DFT results

| crystal | symmetry | case | theory | remark | result | lab value |
|---|---|---|---|---|---|---|
| Sb$_2$S$_2$Te | C2/m | - | TM | - | theoretical band gap E$_g$ 0.89 eV | - |
| K2NiSe2 | Immm | - | RS-DDH | - | theoretical band gap E$_g$ 2.25 eV | - |
| In2GaAl3P6 | P31m | - | DFT-HSE06 | - | theoretical band gap E$_g$ 2.24 eV | - |
| La$_4$AsPBr$_4$ | C2/m | - | vdW-DF3-opt1 | - | cell volume per atom 31.3 Å³/atom | - |
| WMoRhAg | Pmmm | - | DFT-HSE06 | - | bulk elastic modulus 257 GPa | - |
| NbOsAs | F-43m | - | MACE-MPA-0 (machine-learned potential) | - | enthalpy of formation -0.18 eV atom⁻¹ | - |
| SnPb$_2$O$_4$ | P1 | - | DFT (LDA) | - | Sn$_3$O$_4$–Pb$_3$O$_4$ mixing energy (P21/c endmembers as reference) -45.23 meV per atom | - |
| Cd$_2$Zn$_3$S$_3$Se$_2$ | Imm2 | - | optB88-vdW | - | theoretical lowest direct bandgap 0.934 eV | - |
| ScIn$_2$Ga$_2$N$_5$ | R3m | - | DFT-PBEsol | - | enthalpy of formation -0.50 eV atom⁻¹ | - |
| Cs$_2$KPdCl$_5$F | Cm | - | DFT-PBEsol | - | shear modulus (VRH average) 8.08 GPa; VRH-averaged elastic modulus E 21.40 GPa; ν$_{VRH}$ 0.325; polycrystalline longitudinal sound velocity 2.942 km/s; polycrystalline transverse sound velocity 1.498 km/s; elastic Debye temperature θ$_D$ 164.5 K | - |
| ScZrTaO6 | P42nm | +2.4% biaxial strain in the (001) plane | DFT-PBEsol | - | total energy per atom referenced to zero strain 14.61 meV per atom; mean biaxial stress (tension positive) 7.818 GPa | - |
| InMnVF$_6$ | P312 | - | DFT (LDA) | - | enthalpy of formation -2.65 eV atom⁻¹ | - |
| Ti$_4$PtAg | P4/mmm | - | DFT-PBEsol | - | cell volume per atom 16.2 Å³/atom | - |
| tetragonal AgGaS$_2$ | - | +1.5% strain along the [001] axis, no transverse cell relaxation | DFT-HSE06 | without LO-TO splitting | top zone-centre optical mode 355 cm^-1 | unstrained AgGaS2 (I-42d): highest zone-centre phonon 368.3 cm⁻¹ (E(TO) mode) |
| Al$_4$PAs$_3$ | Amm2 | P = 4 GPa | DFT-HSE06 | - | theoretical lowest direct bandgap 2.016 eV | - |
| CrMoSi$_4$C$_6$ | P3m1 | - | PET-OMat-S (machine-learned potential) | - | enthalpy of formation 0.08 eV atom⁻¹ | - |
| Sr$_2$Au$_2$MgO$_2$Se$_2$ | I4/mmm | - | DFT-r2SCAN | - | harmonic mean of the directional hole effective masses 0.361 m0 | - |
| SrCuH3 | Cmc21 | at 10 GPa | DFT-r2SCAN | - | distance from H to its farthest first-shell neighbor 1.653 Å; relative volume change -15.30 % | - |
| Ga$_2$TeSe | P$\bar{6}$m2 | under uniaxial strain of +2.4% in the [11$\bar{2}$0] direction | r²SCAN+D3(BJ) | - | frequency of the lowest Γ-point optical mode (negative values denote imaginary frequencies) 17.30 cm^-1 | - |
| rock-salt BeS | - | - | GW (G0W0 from r²SCAN) | - | theoretical band gap E$_g$ 1.93 eV | BeS (F-43m): band gap 5.5 eV |
| ZnCdGeSe$_4$ | I$\bar{4}$ | - | PET-MAD-S 1.6 (machine-learned potential) | - | cell volume per atom 26.6 Å³/atom | - |
| HfTiNbSn | P4mm | - | DFT-HSE06 | - | average DOS within approximately ±0.2 eV of the Fermi level 0.453 states/eV per atom; Fermi velocity averaged over the Fermi surface 5.083 10⁵ m/s; shear modulus (VRH average) 58.74 GPa; VRH-averaged elastic modulus E 153.5 GPa; elastic stiffness c11 181.7 GPa; elastic stiffness c12 119.5 GPa | - |
| BaSrAu$_4$ | Immm | - | DFT-PBEsol | without LO-TO splitting | top zone-centre optical mode 125 cm^-1 | - |
| zinc-blende SiGe | - | +3.6% strain along the [001] axis, no transverse cell relaxation | DFT-PBEsol | - | total energy per atom referenced to zero strain 11.61 meV per atom; uniaxial stress (tension positive) 4.766 GPa | - |
| TiZr$_5$C$_3$ | R3 | cell parameters taken from TiTa$_5$C$_3$ | DFT-r2SCAN | - | average DOS within approximately ±0.2 eV of the Fermi level 0.647 states/eV per atom | - |
| MgZn$_4$SSe$_4$ | I$\bar{4}$m2 | under uniaxial strain of +2% in the [001] direction | DD-r²SCANH | - | theoretical band gap E$_g$ 3.16 eV | - |
| CaSn$_2$ | Cmcm | - | DFT (LDA) | - | bulk elastic modulus 47 GPa | - |
| In4Se3S | R3m | +0.5% uniaxial strain along [11-20] | r²SCAN+D3(BJ) | - | frequency of the lowest Γ-point optical mode (negative values denote imaginary frequencies) 18.21 cm^-1 | - |
| cubic perovskite CaNbO$_3$ | - | - | MACE-MPA-0 (machine-learned potential) | - | cell volume per atom 13.2 Å³/atom | - |
| BaRh2Cu | R-3m | - | DFT-HSE06 | - | enthalpy of formation -0.17 eV atom⁻¹ | - |
| MgCaRh$_2$Ge$_2$ | P4mm | - | DFT (LDA) | - | cell volume per atom 18.0 Å³/atom | - |
| MoPt$_3$Al$_2$ | P4/mmm | - | PET-OMat-S (machine-learned potential) | - | elastic stiffness c44 82.17 GPa; ν$_{VRH}$ 0.328; polycrystalline longitudinal sound velocity 4.774 km/s; polycrystalline transverse sound velocity 2.413 km/s; elastic Debye temperature θ$_D$ 327.5 K | - |